Computed values

crystal & symmetry & lab value & method & V/N [Å3/atom] \\
\hline
GaAl5AsP5 & No. 146 & - & PET-MAD-S 1.6+D3(BJ) (machine-learned potential) & 20.6 \\
PdTi & No. 123 & PdTi (Pm-3m): volume = 16.08 Å³/atom (diffraction) & r2SCAN+rVV10 & 15.1 \\
TaNbNi & Fmmm & - & PET-OMat-S (machine-learned potential) & 15.7 \\
NbK3O2S2 & No. 42 & - & GGA-PBEsol & 26.5 \\
CuAgSb & No. 139 & - & r²SCAN & 18.8 \\
Mg6YLa & No. 123 & - & GGA-PBEsol & 24.8 \\
MgCa3S2O2 & No. 65 & - & GGA-PBEsol & 17.6 \\
YPt5Ga2 & Fmmm & - & GGA-PBEsol & 15.7 \\
ZrI2Br & No. 38 & - & rev-vdW-DF2 & 35.6 \\
InZr6Sb & No. 200 & - & GGA-PBEsol & 21.6 \\
La2S3 & Fddd & La2S3 (Pnma): volume = 25.78 Å³/atom (diffraction) & r²SCAN & 31.8 \\
Pt4La2Mg3Ca & No. 21 & - & GGA-PBEsol & 21.7 \\
BaPtSn3 & Fmm2 & - & r²SCAN & 27.2 \\
NiFe3Mn4Ge4 & No. 44 & - & GGA-PBEsol & 11.7 \\
Ca4O3F2 & No. 12 & - & r²SCAN & 15.3 \\
SnPb4S4Te & No. 107 & - & PET-MAD-S 1.6 (machine-learned potential) & 28.9 \\
W2Ti & No. 139 & - & EAM (force field) & 16.4 \\
NbCoSi & P-62m & - & r²SCAN & 13.2 \\
Zn2Sc & No. 194 & - & PET-OMat-S (machine-learned potential) & 17.1 \\
chalcopyrite AgInS2 & I-42d & volume = 24.16 Å³/atom (diffraction) & HSE & 24.8 \\
Al2PdFe & No. 123 & - & GGA-PBEsol & 12.6 \\
NbW2TiO8 & No. 35 & - & GGA-PBEsol & 11.0 \\
ZnSiCS & No. 156 & - & GGA-PBEsol & 13.8 \\
CuSrAs & No. 187 & - & GGA-PBEsol & 21.8 \\
InAl3N4 & R3m & - & GGA-PBEsol & 11.7 \\
NbTi2ScC4 & No. 74 & - & HSE & 10.8 \\
In3Sc6CdMg2 & No. 12 & - & r²SCAN & 22.3 \\
NaMg2AlSe4 & I-42m & - & GGA-PBEsol & 26.1 \\
δ-TiCu & P4/mmm & volume = 14.08 Å³/atom (diffraction) & GGA-PBEsol & 13.7 \\
CuK2Rb3P2 & No. 166 & - & PET-OMat-S (machine-learned potential) & 31.9 \\
InRu4ScHf2 & No. 10 & - & PET-OMat-S (machine-learned potential) & 16.8 \\
SnZnCs2Te4 & No. 121 & - & HSE & 39.6 \\